Within r²SCAN, the (10$\bar{1}$1) surface of Ti$_{3}$O$_{2}$ (space group R$\bar{3}$c, no. 167) (4.2 Å thick) is found to have a N(E) within ~0.2 eV of E$_{F}$ of 0.668 states/eV per atom.

Li$_{7}$NaF$_{8}$ (space group Fm$\bar{3}$m, no. 225) was studied in mBJ (remark: doubtful), where its reciprocal of the direction-averaged inverse hole effective mass equals 3.443 m0.

A (111) surface slab of Cu (copper) (≈10 Å thick, Cu → In substitution at the outermost Cu sites) was studied in GGA-PBE, where its work function φ equals 3.12 eV.

Within GGA-PBEsol, a neutral nitrogen-on-carbon antisite (N$_{C}$) in Hf$_{2}$CN (space group P$\bar{3}$m1, no. 164) (supercell size: 36 atoms, reference: pure elements) is found to have a ΔE$_{f}$ of -2.40 eV.

The (11-20) surface of InGa2AlAs4 (space group R3m) (4.1 Å film) was studied in AM05 (remark: doubtful: it includes the strain energy of another functional's geometry), where its surface energy σ equals 0.48 J/m^2.

Within HSE06, the (11$\bar{2}$0) surface of MgGeN$_{2}$ (magnesium germanium nitride) (space group P3m1, no. 156) (4.8 Å thick) is found to have a theoretical lowest direct bandgap of 1.990 eV. Experimentally, MgGeN2 (Pna21) has a band gap of 4.28 eV (film, optical transmittance).

The (11$\bar{2}$0) surface of AlIn$_{2}$P$_{2}$As (space group P3m1, no. 156) (8.3 Å thick) was studied in GGA-PBE, where its average distance from each atom to its closest neighbor equals 2.473 Å, its film thickness t from the outermost nuclear positions equals 6.838 Å and its smallest interatomic separation equals 2.336 Å.

The (010) surface of H-LaBO3 (space group P21/m) (10.3 Å film) was studied in HSE06, where its ionization energy equals 7.49 eV.